First-principles data

Q: What does PBEsol give for a (1 0 0) slab of Nb2CN (space group Imm2, orthorhombic) (7.6 Å film)?
A: The surface formation energy is 3.34 J m-2.

Task: estimate the r²SCAN result for Pt3Ni3Ge2Si (space group Pm).
Answer: computed band-gap energy 0.00 eV

Q: What does PET-OMat-S (machine-learned potential) give for ZnCd3SSe3 (space group Cm, monoclinic)?
A: The mean atomic volume is 27.3 Å^3/atom.

Task: estimate the HSE06@PBE result for an isolated sheet of Sn2ZrS6 (space group C2/m, monoclinic) (2 layers).
Answer: ionization energy 7.17 eV

Q: What does WC give for a Pb atom occupying an Al lattice site (6-fold site) in Al2O3 (space group R3m, rhombohedral) (1 in 14) (remark: doubtful: it includes the strain energy of another functional's geometry)?
A: The substitution energy E_sub is 6.41 eV.

Q: What does PET-MAD-S 1.6 (machine-learned potential) give for HgCdPbSeTe2 (space group Cm, monoclinic) (remark: doubtful: the cell and its end members may not have kept one structure)?
A: The alloy formation enthalpy from the Cm parent compounds PbCd2SeTe2 and PbHg2SeTe2 is 2.084 meV per atom.

Q: What does r2SCAN+rVV10 give for a neutral Li-on-Pb antisite in Li2MgPb (space group P63/mmc) (24-atom cell) (remark: doubtful: the moment doesn't fit the electron count, so bands are partly filled on this k-mesh)?
A: The total magnetization of the cell is 1.518 μ_B and the largest local spin magnetic moment μ_spin is 0.027 μ_B.

Task: estimate the LDA result for an isolated sheet of FeTiCl6 (space group R3, rhombohedral) (1 layer).
Answer: largest local spin magnetic moment μ_spin 3.536 μ_B

Task: estimate the optB88-vdW result for SnGa2Ti2Ge (space group P4mm, tetragonal).
Answer: electronic DOS in a window of about ±0.4 eV centered on the Fermi energy 0.576 states/eV per atom

Q: What does PBE give for a (0 1 0) slab of Ni2PI (space group Cm, monoclinic) (5.6 Å film)?
A: The mean nearest-neighbour distance is 2.273 Å, the film thickness measured between the outermost atomic centers is 4.344 Å and the shortest nearest-neighbor distance is 2.171 Å.

Task: estimate the revPBE result for an O atom occupying a N lattice site (site 2 of 4) in α-Si3N4 (space group P31c, trigonal) (1 in 16) (remark: doubtful: it includes the strain energy of another functional's geometry).
Answer: substitution energy E_sub 1.51 eV

Q: What does PBEsol give for a (1 1 1) slab of L12 PtFe3 (space group Pm-3m, cubic) (8.5 Å film)?
A: The mean nearest-neighbour distance is 2.568 Å, the film thickness measured between the outermost atomic centers is 6.362 Å and the shortest nearest-neighbor distance is 2.542 Å.

Task: estimate the HSE06 result for Zn4Ge2SnSiN8 (space group P1, triclinic).
Answer: computed band-gap energy 2.86 eV

Task: estimate the PBEsol result for Ge4BiSb3Se10 (space group Pm, monoclinic).
Answer: formation enthalpy -0.22 eV/atom

Q: What does PBEsol give for a (1 1 0) slab of C (space group Fd-3m, cubic) (10.1 Å film, hydrogen-capped)?
A: The computed band-gap energy is 2.10 eV.
Measurements on bulk C (diamond, Fd-3m) find a band gap of 5.5 eV.

Task: estimate the PBEsol result for a (1 1 0) slab of Al2NiCo (space group P4/mmm, tetragonal) (8.0 Å film).
Answer: electronic DOS in a window of about ±0.2 eV centered on the Fermi energy 0.632 states/eV per atom